cubic K2SnCl6 (space group Fm-3m, #225) by PBEsol (remark: doubtful) => orientationally averaged effective hole mass (harmonic average) 1.354 mₑ
Cd2ZnS3 (space group Imm2, #44) by HSE06@PBE => calculated VBM–CBM gap 2.16 eV
ScSb3Se3Te3 (space group Cm, #8) by PBE+D3(BJ) (remark: doubtful) => effective mass of electrons 0.24 mₑ
PbGe2SiO8 (space group C2, #5), uniaxially strained by +1% along [100], zero transverse strain by SevenNet-l3i5 (machine-learned potential) => energy difference ΔE with respect to the unstrained lattice 0.104 meV/atom, σ_uniaxial (tensile > 0) 0.200 GPa
IrSnO4 (space group Cmmm) by MACE-MPA-0 (machine-learned potential) => minimum optical phonon frequency ω_min at the Γ point (imaginary modes negative) 96.83 cm^-1
KNaSbNbO6 (space group F-43m), +3% biaxial strain in the (110) plane by PET-OMAD-S (machine-learned potential) => energy difference ΔE with respect to the unstrained lattice 21.92 meV/atom, average in-plane stress (σxx + σyy)/2 (tensile > 0) 8.998 GPa
Sn2GeMgO4, two-dimensional crystal, uniaxial ε = -0.8% along the shortest lattice translation by PBEsol (remark: doubtful) => ionization energy 4.64 eV
Pb7S5Te2 (space group C2/m, #12), uniaxially strained by -1.5% along [010] by PBEsol => d_max from S to its first coordination shell 3.083 Å, ⟨ε⊥⟩ 0.490 %
Cd3HgS3Se (space group Pm, #6), uniaxially strained by +3% along [001] by PBEsol (remark: doubtful: the gap is so narrow that the bands may be inverted) => effective mass of electrons 0.05 mₑ
Ba2ScSbS6 (space group Fm-3m, #225) by PET-OMat-S (machine-learned potential) (remark: without LO-TO splitting) => maximum zone-center phonon frequency (no LO-TO splitting) 372 cm^-1
NiCo2SiGe (space group P-6m2, #187), (0001) plane strained biaxially by +3%, remaining dimensions unchanged by PBE => mean NN distance 2.389 Å, minimum first-shell distance around Ge 2.491 Å, d_max from Ge to its first coordination shell 2.571 Å
wurtzite CdTe (space group P63mc, #186) by PBE => cell volume per atom 36.5 Å³/atom; vs experiment: CdTe (F-43m): volume 34.01 Å³/atom (diffraction)